First-principles data

Within rVV10, ScCaSe₂ (R3̄m) is found to have a volume of 23.4 Å³/atom. Within PET-OMat-S (machine-learned potential), AlBP₂ (Pmn2₁) (uniaxial [100] strain of +2.25%) is found to have a volume of 16.1 Å³/atom. Within HSEsol, IrB (P4/nmm) is found to have a volume of 10.4 Å³/atom. Within hybrid DFT (HSE06), Mo₅TiSb₂ (P4̄m2) is found to have a volume of 16.2 Å³/atom. Within HSEsol, Ru₂TbB₂ (I4/mmm) is found to have a volume of 14.4 Å³/atom. Ga₂MnBaGe (P4/mmm) was studied in DFT (PBEsol), where its volume equals 20.3 Å³/atom. Ga₃Al₃P₄As₂ (P3m1) was studied in DFT-LDA, where its volume equals 20.6 Å³/atom. GaCo₂Nb₂Sb (I4̄2d) was studied in vdW-DF2, where its volume equals 17.9 Å³/atom. Within DFT (r2SCAN), AcRhH6 (R-3m) (-1% biaxial strain in the (0001) plane) is found to have a volume of 10.0 Å³/atom. ordered TlAuSe₀.₅Te₀.₂₅S₀.₂₅ (Imm2) was studied in vdW-DF3-opt1, where its volume equals 28.0 Å³/atom. Within PET-OMat-S (machine-learned potential), InAuPt₂ (P4/mmm) is found to have a volume of 17.2 Å³/atom. Within DFT (r2SCAN), rutile-type RuO₂ (under biaxial strain of +1.5% in the (110) plane) is found to have a volume of 10.6 Å³/atom. Experiment gives unstrained RuO2 (P42/mnm) a volume of 10.45 Å³/atom (diffraction). Within MACE-MPA-0 (machine-learned potential), RhAlMo₂ (I4/mmm) is found to have a volume of 14.7 Å³/atom. VMgI₄ (R3̄m) was studied in HSE06+D3(BJ), where its volume equals 31.3 Å³/atom. Within LAK, Zn₂Au₂LaB (P4/mmm) is found to have a volume of 19.0 Å³/atom. WSc₅YO₁₂ (P1) (under biaxial strain of +1% in the (001) plane) was studied in PET-OMAD-S (machine-learned potential), where its volume equals 11.7 Å³/atom.